Computed values

DFT (LDA) gives Pd4Au5 (C2/m) a density of states within about 0.2 eV of the Fermi level of 0.558 states/eV per atom.

EV93 predicts that Zr3NiO (Cmcm) (-0.5% uniaxial strain along [100]) has a density of states within about 0.2 eV of the Fermi level of 0.704 states/eV per atom.

DFT-r2SCAN predicts that Au5Ni2 (I4/mmm) (at 2 GPa) has a density of states within about 0.2 eV of the Fermi level of 0.518 states/eV per atom, a spin polarisation near the Fermi level of -47.51 % and a largest spin moment on one atom of 0.596 μB.

DFT-r2SCAN gives AgInSn (F-43m) a density of states within about 0.2 eV of the Fermi level of 0.338 states/eV per atom, a mean Fermi velocity of 9.460 10⁵ m/s, an elastic constant C11 of 52.24 GPa, an elastic constant C12 of 54.17 GPa and an elastic constant C44 of -1.99 GPa.

DFT-r2SCAN gives In2HfC (P63/mmc) a density of states within about 0.2 eV of the Fermi level of 0.799 states/eV per atom, a shear modulus (Hill average) of 37.21 GPa, a Young's modulus (Hill average) of 99.59 GPa, an elastic constant C11 of 155.3 GPa, an elastic constant C12 of 74.26 GPa and an elastic constant C13 of 70.18 GPa.

DFT-PBEsol gives TiRuNi3Al3 (Amm2) (+1.6% uniaxial strain along [100], other dimensions held) a density of states within about 0.2 eV of the Fermi level of 0.628 states/eV per atom, an energy relative to the unstrained cell of 2.874 meV/atom and a uniaxial stress, positive in tension of 4.929 GPa.

MVS gives W2S3 (P21/m) (+1% biaxial strain in the (001) plane) a density of states within about 0.2 eV of the Fermi level of 0.238 states/eV per atom.

DFT-r2SCAN gives MnIrO4 (P2/m) (+2% biaxial strain in the (100) plane) (remark: doubtful) a density of states within about 0.2 eV of the Fermi level of 0.318 states/eV per atom, a spin polarisation near the Fermi level of 83.12 % and a largest spin moment on one atom of 2.914 μB.

DFT (LDA) gives Ni2AuSn4 (R-3m) (+1.2% biaxial strain in the (11-20) plane) a density of states within about 0.2 eV of the Fermi level of 0.396 states/eV per atom.

DFT-PBEsol gives Ti4C2AsSe (P-6m2) a density of states within about 0.2 eV of the Fermi level of 0.455 states/eV per atom.

LDA (VWN) predicts that χ-WCo3 (spins ferromagnetic) (remark: doubtful: the smearing may have much effect on the result) has a density of states within about 0.2 eV of the Fermi level of 1.010 states/eV per atom and a largest spin moment on one atom of 0.000 μB.

vdW-DF-C09 gives BaSn (P63/mmc) (on the lattice of BaBi) (remark: doubtful) a density of states within about 0.2 eV of the Fermi level of 1.631 states/eV per atom.

DFT-r2SCAN gives NdAuAl (P-62m) (on the lattice of NdCuAl) (remark: doubtful) a density of states within about 0.2 eV of the Fermi level of 0.834 states/eV per atom.

DFT-r2SCAN gives PbSn2HgSe4 (Cmmm) a density of states within about 0.2 eV of the Fermi level of 0.133 states/eV per atom.

DFT (LDA) gives Mn2FeGa (P4/mmm) a density of states within about 0.2 eV of the Fermi level of 0.842 states/eV per atom, a mean Fermi velocity of 2.533 10⁵ m/s, a spin polarisation near the Fermi level of 12.19 %, a largest spin moment on one atom of 1.759 μB, a magnetocrystalline anisotropy (positive for an easy axis) of 0.074 meV/atom and a magnetocrystalline anisotropy per volume (positive for an easy axis) of 1.029 MJ/m³.

DFT-r2SCAN gives Hf2FeSi2 (C2/m) a density of states within about 0.2 eV of the Fermi level of 0.436 states/eV per atom.

DFT-r2SCAN gives ordered Ba0.5Ca0.5Rh2In (P2/m) (+3.6% biaxial strain in the (001) plane) a density of states within about 0.2 eV of the Fermi level of 0.718 states/eV per atom, an energy relative to the unstrained cell of 18.58 meV/atom and a mean in-plane stress, positive in tension of 3.363 GPa.

DFT-r2SCAN gives TiV2Ta3Ge3 (Amm2) (+2.25% shear strain between [001] and [100]) a density of states within about 0.2 eV of the Fermi level of 0.492 states/eV per atom, a spin polarisation near the Fermi level of 44.49 % and a largest spin moment on one atom of 1.337 μB.

MS-B86bl predicts that TaVSi (P4/nmm) has a density of states within about 0.2 eV of the Fermi level of 0.514 states/eV per atom.

r2SCAN+SOC predicts that Ta3Ti2W3 (Immm) (+1.6% uniaxial strain along [001]) has a density of states within about 0.2 eV of the Fermi level of 0.968 states/eV per atom.

TPSS gives HfZrPtTe6 (P3m1) a density of states within about 0.2 eV of the Fermi level of 0.288 states/eV per atom.

rSCAN predicts that ScTe (P63/mmc) (+0.75% biaxial strain in the (10-10) plane) has a density of states within about 0.2 eV of the Fermi level of 0.601 states/eV per atom.

DFT-PBEsol gives CrCo5Cu2 (I4/mmm) (remark: doubtful) a density of states within about 0.2 eV of the Fermi level of 1.277 states/eV per atom, a spin polarisation near the Fermi level of -49.79 %, a shear modulus (Hill average) of 104.7 GPa, a Young's modulus (Hill average) of 269.1 GPa, an elastic constant C11 of 303.1 GPa and an elastic constant C12 of 171.5 GPa.

DFT-HSE06 predicts that PtPd3P (C2/m) (+2% biaxial strain in the (001) plane, other dimensions held) has a density of states within about 0.2 eV of the Fermi level of 0.286 states/eV per atom.

DFT-r2SCAN predicts that ordered FeRh2In0.5Ga0.5 (P4/mmm) has a density of states within about 0.2 eV of the Fermi level of 0.377 states/eV per atom, a spin polarisation near the Fermi level of -39.33 % and a largest spin moment on one atom of 3.322 μB.

DFT-r2SCAN gives Ge2Si2C (Imm2) (at 12 GPa) a density of states within about 0.2 eV of the Fermi level of 0.079 states/eV per atom.

DFT-r2SCAN gives Sc2LiGa2 (P4/mbm) a density of states within about 0.2 eV of the Fermi level of 0.712 states/eV per atom.

As measured, CsCo2Se2 (I4/mmm) has an ordered moment of 0.772 μB (single crystal, for Co, 10 K, single-crystal neutron diffraction). MS-PBEl predicts that CsCo2Se2 (I4/mmm) (remark: doubtful: it relaxed to a cell whose proportions differ from the given one's by over 8%) has a density of states within about 0.2 eV of the Fermi level of 0.385 states/eV per atom, a spin polarisation near the Fermi level of -11.18 % and a largest spin moment on one atom of 2.188 μB.

DFT-PBEsol predicts that YHf2Al4 (I4/mmm) (+0.8% biaxial strain in the (001) plane) has a density of states within about 0.2 eV of the Fermi level of 0.837 states/eV per atom, an energy relative to the unstrained cell of 1.559 meV/atom and a mean in-plane stress, positive in tension of 1.561 GPa.

r2SCAN+rVV10 gives Zr6RuRh (I4/mmm) (-2.4% biaxial strain in the (001) plane) a density of states within about 0.2 eV of the Fermi level of 0.893 states/eV per atom, an energy relative to the unstrained cell of 14.71 meV/atom and a mean in-plane stress, positive in tension of -4.648 GPa.

DFT (LDA) gives Mg2Cu (P-3m1) (on the lattice of Al2Cu) a density of states within about 0.2 eV of the Fermi level of 0.317 states/eV per atom.

DFT-PBEsol gives HfMnIr2 (Fm-3m) a density of states within about 0.2 eV of the Fermi level of 0.264 states/eV per atom, a mean Fermi velocity of 4.088 10⁵ m/s, a spin polarisation near the Fermi level of -32.26 %, a shear modulus (Hill average) of 75.02 GPa, a Young's modulus (Hill average) of 202.6 GPa and an elastic constant C11 of 270.8 GPa.